DFT results

* Li3Eu3Te2O12 (space group Ia-3d, cubic): r2SCAN meta-GGA (remark: the magnetic order is undecided) largest atomic moment 6.01 μB, magnetisation 0.87 T, lead of parallel spins over the best other order 0.0 meV per magnetic atom
* trirutile copper(II) tantalate: r²SCAN+U+rVV10 largest atomic moment 0.77 μB, magnetisation 0.00 T, lead of parallel spins over the best other order -9 meV per magnetic atom
* NaCo2ThN2 (space group P42/nnm, tetragonal): r2SCAN meta-GGA largest atomic moment 1.54 μB, magnetisation 0.39 T, size of the spin polarisation at Fermi level 99 %, lead of parallel spins over the best other order 35.4 meV per magnetic atom
* Co12[BO(OH)2](OH)23 (space group P1): r²SCAN+U+rVV10 (remark: the magnetic order is undecided) largest atomic moment 2.64 μB, magnetisation 0.44 T, lead of parallel spins over the best other order 0.0 meV per magnetic atom
* rubidium ferrate (space group Pnma, orthorhombic): r²SCAN+U (remark: the magnetic order is undecided) largest atomic moment 1.43 μB, magnetisation 0.00 T, lead of parallel spins over the best other order 0.0 meV per magnetic atom
* Na2Ni2Mo3O12 (space group P212121, orthorhombic): r²SCAN+U (remark: the magnetic order is undecided) largest atomic moment 1.70 μB, magnetisation 0.00 T, lead of parallel spins over the best other order -2 meV per magnetic atom
* Cr2AuB2 (space group I-4m2, tetragonal): r2SCAN meta-GGA largest atomic moment 2.06 μB, magnetisation 0.00 T, size of the spin polarisation at Fermi level 0.00 %, lead of parallel spins over the best other order -127 meV per magnetic atom
* La2NbVO6 (space group P21/c, monoclinic): r2SCAN meta-GGA largest atomic moment 1.98 μB, magnetisation 0.18 T, lead of parallel spins over the best other order 17 meV per magnetic atom
* Cu2FeS3 (space group Cc, monoclinic): r2SCAN meta-GGA largest atomic moment 3.33 μB, magnetisation 0.00 T, size of the spin polarisation at Fermi level 0.00 %, lead of parallel spins over the best other order -44 meV per magnetic atom
* GdAgHg6Cd4Te4Se8 (space group P1, triclinic): r²SCAN+rVV10 (remark: the magnetic order is undecided) largest atomic moment 7.00 μB, magnetisation 0.11 T, lead of parallel spins over the best other order -1 meV per magnetic atom
* SmMnSi2 (space group Cmcm): r2SCAN meta-GGA (remark: 4f moments left out) largest atomic moment 3.10 μB, magnetisation 0.00 T, size of the spin polarisation at Fermi level 0.00 %, lead of parallel spins over the best other order -44 meV per magnetic atom [expt.: net moment = 0.475 μB/atom (extrapolated to infinite field, at 4.2 K, by magnetic measurements, on a polycrystal)]
* Cu2PoO4 (space group I41/a): r²SCAN+U largest atomic moment 0.64 μB, magnetisation 0.00 T, lead of parallel spins over the best other order -9 meV per magnetic atom
* CeGdN2 (space group R-3m, rhombohedral): r2SCAN meta-GGA (remark: the magnetic order is undecided) largest atomic moment 6.93 μB, magnetisation 1.17 T, size of the spin polarisation at Fermi level 63 %, lead of parallel spins over the best other order -2 meV per magnetic atom
* Sc8HfB12N2F (space group R3m): DFT (PBEsol) (remark: the magnetic order is undecided) largest atomic moment 0.14 μB, magnetisation 0.03 T, size of the spin polarisation at Fermi level 4 %
* FeNiBeSi (space group F-43m): r2SCAN meta-GGA largest atomic moment 1.18 μB, magnetisation 0.00 T, size of the spin polarisation at Fermi level 0.00 %, lead of parallel spins over the best other order -77 meV per magnetic atom
* clinopyroxene CaFeGe2O6: r²SCAN+U largest atomic moment 3.48 μB, magnetisation 0.00 T, lead of parallel spins over the best other order -3 meV per magnetic atom [expt.: ordered moment = 4.4 μB (for Fe, 4 K, neutron powder diffraction)]